Computed values

W8SiCN6 (Fmm2) / DFT-PBEsol / volume 10.8 Å³ per atom
InGaPSb (Pm) / DFT-PBE / volume 28.2 Å³ per atom
C14 Fe2Ti / DFT-PBE / volume 12.7 Å³ per atom; vs experimental value: volume = 12.89 Å³/atom (diffraction)
ordered IrNi3Ge0.5Si3.5 (Pm), +1% isotropic strain within the (001) plane / DFT-PBEsol / volume 12.8 Å³ per atom
Zr2PbCaO6 (P4/mmm) / DFT-r2SCAN / volume 14.1 Å³ per atom
Zr5AgSb3 (P63/mcm), +0.8% uniaxial strain along [11-20] / PET-OMat-S (machine-learned potential) / volume 21.7 Å³ per atom
RuNi3Si8 (C2/m), at 4.5 GPa / PET-OMat-S (machine-learned potential) / volume 13.4 Å³ per atom
TaNbCN (P4/mmm), +3% uniaxial strain along [001] / DFT-PBE / volume 11.2 Å³ per atom
ordered GeS0.5Te0.5 (R-3m) / PET-OMAD-S (machine-learned potential) / volume 22.3 Å³ per atom
alpha-Ti (P6_3/mmc), pressure: 2 GPa / DFT-PBE / volume 17.1 Å³ per atom; vs experimental value: Ti (P63/mmc) at ambient pressure: volume = 17.64 Å³/atom (diffraction)
ordered ScIn0.5Ga0.5O3 (R3), -2.25% isotropic strain within the (0001) plane / PET-OMat-S (machine-learned potential) / volume 11.5 Å³ per atom
Nb2AlLiO6 (Pmm2) / DFT-PBEsol / volume 11.4 Å³ per atom
ordered Ta0.5Nb0.5W (F-43m) / DFT-PBEsol / volume 16.5 Å³ per atom
Nb4Co2Na2O13 (C2/m) / PBE+U / volume 13.9 Å³ per atom
ordered GaP0.5As0.5 (P3m1), ordered P3m1 structure with 17% unlike-atom pairs / GFN1-xTB (tight binding) / volume 23.2 Å³ per atom
ZnGd3C (Pm-3m) / SevenNet-0 (machine-learned potential) / volume 24.0 Å³ per atom
MoRu11 (Pmm2), +2% strain applied along the [100] axis / CHGNet 0.3.0 (machine-learned potential) / volume 14.1 Å³ per atom
In2Sc4BN7 (Imm2) / MACE-MPA-0 (machine-learned potential) / volume 11.6 Å³ per atom
ordered Ba0.5Ca0.5ReH9 (P-3m1), +3.6% strain applied along the [0001] axis / DFT-PBE / volume 9.4 Å³ per atom
ordered Cd0.25Zn0.75 (Pmm2), -0.8% strain applied along the [010] axis / DFT-PBEsol (remark: doubtful: it relaxed to a cell whose proportions differ from the given one's by over 8%) / volume 15.3 Å³ per atom
ordered Al0.75In0.25 (Pm-3m), -0.75% isotropic strain within the (111) plane / MACE-MPA-0 (machine-learned potential) / volume 18.7 Å³ per atom
ordered NaBr0.75Cl0.25 (Pm-3m) / MACE-MPA-0 (machine-learned potential) / volume 26.6 Å³ per atom
La2Se2HI (Pmm2) / DFT-PBEsol / volume 26.4 Å³ per atom
TaSiC2 (P3m1) / PET-OMat-S (machine-learned potential) / volume 12.4 Å³ per atom
Pd2Ir2GeSi (P-6m2) / DFT-r2SCAN / volume 14.1 Å³ per atom
ordered In0.5Ga0.5FeO3 (P-3m1) / DFT-PBE / volume 11.4 Å³ per atom
willemite-II Si3N4 / TPSS / volume 9.7 Å³ per atom; vs experimental value: Si3N4 (P63/m): volume = 10.42 Å³/atom (diffraction)
B2 AlCo (Pm-3m), -0.5% isotropic strain within the (110) plane / EAM (force field) / volume 10.9 Å³ per atom
Ta3Si5C8 (P-4) / DFT (LDA) / volume 11.6 Å³ per atom
Pb2SO5 (C2/m), +1% biaxial strain in the (001) plane / DFT-PBE / volume 16.7 Å³ per atom; vs experimental value: unstrained Pb2SO5 (C2/m): volume = 15.39 Å³/atom (diffraction)
CaBr2 (P-3m1) / SevenNet-0+D3(BJ) (machine-learned potential) / volume 32.1 Å³ per atom; vs experimental value: CaBr2 (Pnnm): volume = 32.74 Å³/atom (diffraction)
WGeSi (C2/m), +1.2% isotropic strain within the (010) plane / DFT-r2SCAN / volume 14.5 Å³ per atom